## Rh (space group Fm-3m)
MACE-MPA-0 (machine-learned potential) results
longitudinal wave speed c_L in a polycrystal: 6.413 km/s
transverse sound velocity v_t of the polycrystalline aggregate: 3.515 km/s
Debye temperature Θ_D from the average sound velocity: 482.4 K
measured: longitudinal speed of sound = 6190 m/s (fcc, 293 K), transverse speed of sound = 3.64 km/s (polycrystal), Debye temperature = 478 K (calorimetric, low-temperature limit)